Computed values

## orthorhombic Mo2C(001), film thickness 5.2 Å
GGA-PBE results
density of states within about 0.2 eV of the Fermi level: 0.690 states/eV per atom

## Zr2HCl (space group P-4m2), Ti substituting for Zr, 1 in 16
GGA-PBE results
substitution energy: 0.35 eV

## CaMgGe (space group F-43m), (110) surface, 9.6 Å film
WC results
ionization energy: 3.19 eV

## ordered Sn0.5Ge0.5O2 (space group P21212)
HSE06@PBE results
calculated smallest direct gap: 2.650 eV

## Y3Au4 (space group R-3), neutral Au vacancy (site 3 of 3), 28-atom cell
r²SCAN results
mean outward shift of the defect site's first shell of neighbours: -0.024 Å
largest shift of a host atom: 0.305 Å

## PdSe2 (space group Pa-3)
SevenNet-0 (machine-learned potential) results
volume: 20.3 Å³/atom
measured: PdSe2 (Pbca): volume = 21.20 Å³/atom (diffraction)

## ordered Hf0.25Zr0.75Se2 (space group P-3m1), two-dimensional crystal, N = 3 layers
PBE+D3(BJ) results
mean distance to the nearest neighbour: 2.678 Å
height between the outermost atoms: 15.28 Å
mean spacing of the layers: 6.049 Å

## wurtzite CdS (space group P63mc), (10-10) surface, 7.2 Å film
GGA-PBEsol results
mean distance to the nearest neighbour: 2.445 Å
distance between the film's outermost nuclei: 5.256 Å
shortest distance between two atoms: 2.407 Å

## HfZrTi2W8 (space group P3m1), Nb substituting for Ti (next to 1 Hf, 3 Ti and 12 W), 16.7% Nb
GGA-PBE results
lattice constant a: 5.382 Å
lattice constant c: 8.620 Å
mean distance from the doped site to its 16 nearest neighbours: 3.156 Å
change in volume per atom: 0.058 %

## Cu4Mn2SiGeS8 (space group Pm)
r²SCAN results
formation energy: -0.67 eV/atom

## Mg2CdSe2S (space group Cmc21), selenium-site arsenic, doped with 25% arsenic
GGA-PBEsol results
net spin moment of the cell: 1 μB
largest spin moment on one atom: 0.292 μB

## Ba2Ca5(100) (space group C2/m), film thickness 6.6 Å
GGA-PBEsol results
mean distance to the nearest neighbour: 3.782 Å
distance between the film's outermost nuclei: 5.210 Å
shortest distance between two atoms: 3.645 Å